Simulation summary

CsPbTlCl₆ (space group P312) (under biaxial strain of +2% in the (112̄0) plane) was studied in GGA-PBEsol, where its strain energy per atom equals 0.938 meV atom⁻¹ and its mean in-plane normal stress in the tension-positive convention equals 0.205 GPa. Within r²SCAN+D3(BJ), SrZn₃Ga (space group I4mm) is found to have an enthalpy of formation of -0.33 eV/atom. Within PET-OMat-S (machine-learned potential), Ir₄GeSi (space group P4mm) is found to have a V/N of 15.1 Å^3/atom. Within r²SCAN, Pd₃Cu₂Ag (space group P3̄m1) is found to have a density of electronic states g(E) within roughly 0.4 eV on either side of the Fermi level of 0.922 states/eV per atom, a largest normal-mode wavenumber at the simulation cell's Brillouin-zone center of 227.1 cm⁻¹ and a mixing energy relative to PdCu and PdAg in the Pm3̄m structure of 39.98 meV atom⁻¹. YPd2Al (space group P63/mmc) (at 3 GPa) was studied in optB86b-vdW, where its density of electronic states g(E) within roughly 0.2 eV on either side of the Fermi level equals 0.551 states/eV per atom. Mn₃Co₄Ge₂ (space group P3̄m1) was studied in GGA-PBEsol, where its C13 equals 102.5 GPa, its C33 equals 384.5 GPa, its C44 equals 77.31 GPa, its largest local spin magnetic moment μ_spin equals 2.962 μB, its polycrystalline Poisson's ratio ν (Hill average) equals 0.308 and its aggregate compressional wave velocity VP equals 6.063 km s⁻¹. SnAs₂Se₄ (space group R3̄m) was studied in r²SCAN, where its effective mass of electrons equals 0.16 m₀. Ge9C (space group R3m) (+1.6% uniaxial strain along [0001]) was studied in PET-OMAD-S (machine-learned potential), where its V/N equals 20.7 Å^3/atom. InGa₄AlAs₆ (space group P3m1) was studied in GGA-PBEsol, where its enthalpy of formation equals -0.29 eV/atom. Within GGA-PBEsol, Ta₃TiC₄ (space group Pmmm) is found to have a λ of 0.592 and an electron mean free path at 300 K of 5.756 nm. Zr₂HfN (space group P6₃/mmc) (keeping the Zr₂TiN lattice) was studied in HSE, where its density of electronic states g(E) within roughly 0.2 eV on either side of the Fermi level equals 0.573 states/eV per atom. Within GAM, RbScGeCl₆ (space group P312) (remark: without LO-TO splitting) is found to have a maximum zone-center phonon frequency (no LO-TO splitting) of 279 cm⁻¹. BaMn₂Sb₂ (space group I4/mmm) was studied in LDA (remark: not the ground state), where its computed E_gap equals 0.00 eV. In the lab, it shows a band gap of 0.41 eV (tetragonal ThCr2Si2-type, four-probe electrical resistivity). half-Heusler lithium zinc nitride was studied in GGA-PBEsol, where its cell parameter a equals 4.859 Å, its mass density equals 4.997 g/cm^3, its mean NN distance equals 2.104 Å, its minimum distance from Zn to its nearest neighbors equals 2.104 Å and its maximum first-shell bond length around zinc equals 2.104 Å. Measurements on LiZnN (F-43m) find a = 4.877 Å (C1_b, ordered) and a density of 4.61 g/cm³ (antifluorite type). Within HISS+SOC, CaAg3Au2 (space group Imm2) is found to have a computed E_gap of 0.00 eV. Within HSE06+D3(BJ), Ga₄TeS₃ (space group P3m1) (under biaxial strain of -0.75% in the (0001) plane) is found to have a V/N of 22.7 Å^3/atom. Within GGA-PBEsol, Pd₄ZnCuAl₂ (space group Cmmm) is found to have an incompressibility of 177 GPa. Within HSE, AlAgZn (space group P6̄m2) is found to have a lowest optical phonon frequency at Γ (imaginary shown as negative) of -42.10 cm⁻¹. MgZnO₂ (space group P4̄m2) was studied in GGA-PBEsol, where its enthalpy of formation equals -2.05 eV/atom. Within HSE, Pt₄CuAl₃ (space group P4/mmm) is found to have a computed E_gap of 0.00 eV. Sc₂AgSi₂ (space group P4/mbm) was studied in MS0, where its enthalpy of formation equals -0.61 eV/atom. Zn₃Sn₂Te₅ (space group C2/m) was studied in rev-vdW-DF2, where its computed E_gap equals 0.00 eV. Within r²SCAN, barium aluminum niobate (space group Fm3̄m) (remark: doubtful) is found to have an effective mass of electrons of 1.08 m₀. LaYGaIn (space group F4̄3m) was studied in PET-OMAD-S (machine-learned potential), where its lowest optical phonon frequency at Γ (imaginary shown as negative) equals 115.3 cm⁻¹. Within PET-MAD-S 1.6 (machine-learned potential), NiPtPd8Bi2 (space group C2/m) is found to have a V/N of 16.2 Å^3/atom. HfV₂S₂Se₄ (space group P3m1) was studied in r²SCAN+rVV10, where its density of electronic states g(E) within roughly 0.2 eV on either side of the Fermi level equals 0.395 states/eV per atom, its near-EF spin polarization equals 80.61 % and its largest local spin magnetic moment μ_spin equals 1.343 μB. LiCaRuGa₃ (space group R3m) was studied in PET-OMAD-S (machine-learned potential), where its incompressibility equals 82 GPa. Within HSE, NaRuF₆ (space group R3̄) (remark: doubtful: it relaxed to a cell whose proportions differ from the given one's by over 8%) is found to have a computed E_gap of 3.78 eV. ZrTiGe₂Sb₂ (space group P4mm) was studied in optB86b-vdW, where its density of electronic states g(E) within roughly 0.2 eV on either side of the Fermi level equals 0.412 states/eV per atom. Within r²SCAN, RbLiZrF6 (space group P312) (on the lattice of RbLiTiF6) is found to have a static k value of 5.7. TiS3 (space group Cmcm) (+1.5% biaxial strain in the (010) plane) was studied in GFN1-xTB (tight binding) (remark: doubtful: it relaxed to a cell whose proportions differ from the given one's by over 8%; without LO-TO splitting), where its maximum zone-center phonon frequency (no LO-TO splitting) equals 502 cm⁻¹. In the lab, unstrained TiS3 (monoclinic, P21/m) shows a highest zone-centre phonon of 556 cm⁻¹ (300 K, Raman spectroscopy). Within LDA, CaAg₂ (space group Imma) (under biaxial strain of +1.5% in the (010) plane) is found to have a density of electronic states g(E) within roughly 0.2 eV on either side of the Fermi level of 0.357 states/eV per atom, a strain energy per atom of 4.379 meV atom⁻¹ and a mean in-plane normal stress in the tension-positive convention of 2.048 GPa.